{"formula": "tin monoxide", "sg": "Pmn2₁", "case": "-0.5% equibiaxial strain in (010)", "xc": "PBE+D3(BJ)+SOC", "remark": "doubtful: it relaxed to a cell whose proportions differ from the given one's by over 8%", "volume [Å³ per atom]": 17, "observed": "unstrained SnO (P4/nmm): volume 17.48 Å³/atom (diffraction)"}
{"formula": "SnHgS₂", "sg": "P4mm", "xc": "rev-vdW-DF2", "remark": "doubtful", "density of states within about 0.2 eV of the Fermi level [states/eV per atom]": 0.207}
{"formula": "bismuth antimonide", "sg": "R3m", "xc": "PET-OMAD-S (machine-learned potential)", "remark": "without LO-TO splitting", "top optical phonon [cm⁻¹]": 116}
{"formula": "CoPd₂Ni₃", "sg": "C2", "case": "-3% [001] uniaxial strain, lateral dimensions fixed", "xc": "GGA-PBEsol", "mean distance to the nearest neighbour [Å]": 2.462, "shortest distance from Ni to its first shell of neighbours [Å]": 2.441, "longest distance from Ni to its first shell of neighbours [Å]": 2.832}
{"formula": "CSi2O6", "sg": "C222", "case": "at 2 GPa", "xc": "CHGNet 0.3.0 (machine-learned potential)", "volume [Å³ per atom]": 12}
{"formula": "zinc-blende cadmium oxide", "xc": "GGA-PBEsol", "volume [Å³ per atom]": 16, "observed": "CdO (Fm-3m): volume 12.94 Å³/atom (diffraction)"}
{"formula": "TaWMo₂P₄", "sg": "P6̄m2", "xc": "r²SCAN", "density of states within about 0.2 eV of the Fermi level [states/eV per atom]": 0.768}
{"formula": "MnFePd₂", "sg": "I4̄m2", "xc": "GGA-PBE", "density [g/cm³]": 9.371, "mean distance to the nearest neighbour [Å]": 2.663, "lattice constant a [Å]": 3.766, "mean distance from the Pd site to its 12 nearest neighbours [Å]": 2.729}
{"formula": "AlGa₂N₃", "sg": "P3̄m1", "xc": "GGA-PBE", "volume [Å³ per atom]": 9}
{"formula": "Al₄PAs₃", "sg": "Pmm2", "xc": "PET-OMat-S (machine-learned potential)", "bulk modulus [GPa]": 71}
{"formula": "Ti₂MoPt", "sg": "Fm3̄m", "xc": "r²SCAN", "volume [Å³ per atom]": 15}
{"formula": "MoHfCN", "sg": "I4̄m2", "xc": "GGA-PBEsol", "density of states within about 0.2 eV of the Fermi level [states/eV per atom]": 0.561}